Ga₃SbTe₂ (P3̄m1, trigonal) by PET-OMat-S (machine-learned potential) → VRH shear modulus G 14.60 GPa, isotropic Young's modulus in the Voigt–Reuss–Hill (VRH) scheme 39.87 GPa, elastic constant C11 65.59 GPa, elastic constant C12 38.06 GPa, elastic constant C13 42.18 GPa, elastic constant C33 68.42 GPa
magnesium vanadium iodide (MgVI₄) (R3̄m, rhombohedral), uniaxial [112̄0] strain of +3.6% by r2SCAN+D3(BJ) (remark: without LO-TO splitting) → highest phonon wavenumber at q = 0 (without LO–TO splitting) 277 cm-1
strontium calcium silicide (SrCaSi) (P4₂/mmc, tetragonal) by PET-OMat-S (machine-learned potential) → bulk elastic modulus 32 GPa
MgGeP₂ (P4̄m2, tetragonal), uniaxial [100] strain of -0.5% by PET-OMat-S (machine-learned potential) (remark: without LO-TO splitting) → highest phonon wavenumber at q = 0 (without LO–TO splitting) 372 cm-1
NbPO5 (P4/nmm) by DFT (r2SCAN) (remark: without LO-TO splitting) → highest phonon wavenumber at q = 0 (without LO–TO splitting) 1177 cm-1
Mn-Ni-Pt compound MnNi₂Pt₉ (P3̄m1, trigonal) by DFT-PBEsol → ΔE_f -0.14 eV atom⁻¹
As4Te3SeCl4 (P1) by rVV10 → direction-averaged hole mass m_h (harmonic mean) 0.466 m0, VRH shear modulus G 13.20 GPa, isotropic Young's modulus in the Voigt–Reuss–Hill (VRH) scheme 34.28 GPa, highest Γ-point phonon frequency of the simulation cell 230.7 cm-1, Poisson's ratio (Voigt–Reuss–Hill average) 0.299
zirconium molybdenum carbide (ZrMo₂C) (P6₃/mmc, hexagonal) by PET-OMat-S (machine-learned potential) → ΔE_f -0.08 eV atom⁻¹
Mo-Pd compound MoPd₄ (R3̄m, rhombohedral), +1.5% biaxial strain parallel to (0001), zero out-of-plane strain by MEAM (force field) (remark: without LO-TO splitting) → highest phonon wavenumber at q = 0 (without LO–TO splitting) 247 cm-1
InAlBP₃ (P3m1, trigonal), in the unit cell of InAlBAs₃ by DFT (LDA) (remark: doubtful: the gap is so narrow that the bands may be crossed or inverted) → calculated band gap 0.11 eV
titanium oxide (TiO₂) (Pna2₁, orthorhombic), uniaxial [010] strain of -2% by LDA+U → volume 24.3 Å3/atom; vs lab value: unstrained TiO2 (P42/mnm): volume 10.39 Å³/atom (diffraction)
La₂AsS (P4/mmm, tetragonal) by r2SCAN+D3(BJ) → electronic DOS in a window of about ±0.2 eV centered on the Fermi energy 0.374 states/eV per atom, mean magnitude of the group velocity on the Fermi surface 6.793 10⁵ m/s
Ti-Ga compound Ti₂Ga (P6₃/mmc, hexagonal) by MS2 → volume 15.8 Å3/atom; vs lab value: volume 16.15 Å³/atom (diffraction)
Nb-Ru-Ir-Mo compound NbRuIrMo (Pmmm, orthorhombic) by mBEEF → ΔE_f -0.26 eV atom⁻¹
cesium sodium indium iodide (Cs₂NaInI₄) (P2/m, monoclinic) by r2SCAN+rVV10 → average electron effective mass 0.54 m0
Na₆OSe₂ (P3̄m1, trigonal), in the unit cell of Na₆OTe₂ by DFT-PBEsol → lowest zone-center optical phonon frequency (negative if imaginary) -63.41 cm-1
hafnium zirconium molybdenum nitride (HfZrMoN₃) (P6₃mc, hexagonal) by DFT-PBEsol → elastic constant C33 508.7 GPa, elastic constant C44 94.89 GPa, Poisson's ratio (Voigt–Reuss–Hill average) 0.318, polycrystalline longitudinal elastic wave velocity v_l 6.637 km/s, polycrystalline shear wave velocity 3.430 km/s, Θ_D (elastic) 515.1 K
Cu-Al compound Cu₃Al₅ (Fmm2, orthorhombic), in the unit cell of Ag₃Al₅ by DFT-PBEsol → electronic DOS in a window of about ±0.2 eV centered on the Fermi energy 0.391 states/eV per atom
lithium sodium copper oxide (LiNa₂CuO₂) (I4/mmm, tetragonal) by DFT-PBEsol (remark: doubtful) → average electron effective mass 2.62 m0
InAlAsBi (Pmmn, orthorhombic) by hybrid DFT (HSE06) (remark: doubtful: it includes the strain energy of another functional's geometry) → ΔE_f -0.06 eV atom⁻¹
CuInGeS₄ (I4̄, tetragonal) by DFT (r2SCAN) → volume 22.4 Å3/atom
Mg-Ru-Ga compound MgRuGa (Pmmm, orthorhombic), under biaxial strain of +1.6% in the (100) plane by SG4 → lowest zone-center optical phonon frequency (negative if imaginary) 137.1 cm-1
CsLaSTe (R3m, rhombohedral) by DFT-PBEsol → static k value 13.3
lanthanum yttrium hafnium oxide (LaY₂HfO) (P4/mmm, tetragonal) by DFT (r2SCAN) → volume 23.6 Å3/atom
BaZnTe2O7 (Ama2) by DFT (r2SCAN) → first-shell Ba bond distance (max.) 3.016 Å
silver vanadium telluride (Ag₃VTe₄) (P4̄3m, cubic), under biaxial strain of +2% in the (110) plane by DFT (r2SCAN) → lowest zone-center optical phonon frequency (negative if imaginary) 34.32 cm-1
magnesium cadmium selenide (MgCdSe₂) (P4̄m2, tetragonal) by HLE17 → calculated band gap 2.44 eV
Nb-Mo compound Nb₃Mo (P4/mmm, tetragonal) by DFT-PBEsol → volume 16.8 Å3/atom
rhombohedral BN, external pressure of 3 GPa by DFT (LDA) (remark: without LO-TO splitting) → highest phonon wavenumber at q = 0 (without LO–TO splitting) 1430 cm-1; vs lab value: BN (rhombohedral, ABC stacking, R3m) at ambient pressure: highest zone-centre phonon 1366 cm⁻¹ (powder, Raman spectroscopy)
BaGa2O4 (P21) by DFT (r2SCAN) (remark: without LO-TO splitting) → highest phonon wavenumber at q = 0 (without LO–TO splitting) 795 cm-1
indium aluminum nitride (InAlN₂) (P3m1, trigonal) by DFT-PBEsol → average electron effective mass 0.14 m0
Lu2Se3 (P21/m) by DFT (r2SCAN) (remark: doubtful) → mean electronic dielectric constant ε_∞ 7.690, n_avg (long-wavelength limit, mean over directions) 2.773